Sr3Cu2Ga7(100) slab (C2/m), d_slab = 9.1 Å by HSE06 hybrid DFT → calculated band gap 0.00 eV
La2ScZn(110) slab (P4mm), d_slab = 10.0 Å by HSE06 hybrid DFT → calculated band gap 0.00 eV
CdO(110) slab (I4/m), d_slab = 12.8 Å by vdW-DF3-opt2 → calculated band gap 0.52 eV; vs expt.: bulk CdO (Fm-3m): band gap 0.8 eV
InAl5P2As4 (P1) by M06-2X → calculated band gap 3.90 eV
Rb2PdP2(100) slab (Cmcm), d_slab = 13.0 Å by HSE06 hybrid DFT → calculated band gap 0.95 eV
HfTi2Al2 (P4/mbm), (100) surface, 3.7 Å film by HSE06 hybrid DFT → calculated band gap 0.00 eV
MoCoGa(110) slab (F-43m), d_slab = 5.9 Å by HSE06 hybrid DFT → calculated band gap 0.00 eV
AuInTe2(001) slab (I-42m), d_slab = 6.9 Å by DFT-LDA → calculated band gap 1.48 eV
In2SeS (Pmn21) by HSE12 → calculated band gap 2.38 eV
Sc2AsPS8 (P1) by HSE06+D3 → calculated band gap 2.58 eV
ZrCoSi3(100) slab (Cmmm), d_slab = 5.7 Å by HSE06 hybrid DFT → calculated band gap 0.00 eV
Ti4C (R-3m), (10-11) surface, 5.1 Å film by HSE06 hybrid DFT → calculated band gap 0.00 eV
SrZnO2 (P3121) by HISS → calculated band gap 4.67 eV; vs expt.: SrZnO2 (Pnma): band gap 3.95 eV (nanostructure, optical absorption edge)
Ni3Au2In2(0001) slab (R-3m), d_slab = 20.0 Å by GGA-PBEsol → calculated band gap 0.00 eV
α-MgCl2 (R-3m), atomically thin sheet, N = 2 layers by GW (G0W0 from r2SCAN) (remark: doubtful) → calculated band gap 9.39 eV; vs expt.: bulk MgCl2 (R-3m): band gap 9.2 eV
Mn4OsGe (Cmmm) by HSE06 hybrid DFT → calculated band gap 0.00 eV
Li2Cu2TiS4 (I-42m) by HSE06 hybrid DFT → calculated band gap 2.72 eV
HfPd3, (0001)-oriented slab, approx. thickness 12 Å, Ni instead of the outermost Pd by GGA-PBEsol → calculated band gap 0.00 eV
SrIr2SnSb(100) slab (P4/nmm), d_slab = 6.6 Å by GGA-PBEsol → calculated band gap 0.00 eV
CoIn5 (I4/mcm) by PBEsol+DMFT → calculated band gap 0.00 eV
Ru3ZnSi2(101) slab (P4/mmm), d_slab = 11.1 Å by r2SCAN meta-GGA → calculated band gap 0.00 eV
La2NiGa6(111) slab (Fm-3m), d_slab = 5.1 Å by GGA-PBEsol → calculated band gap 0.00 eV
Sn4Ge2PbSi (Cm) by rMS-RPBEl → calculated band gap 0.00 eV
Ca3Mg2Ag (P4/mmm) by r2SCAN meta-GGA → calculated band gap 0.00 eV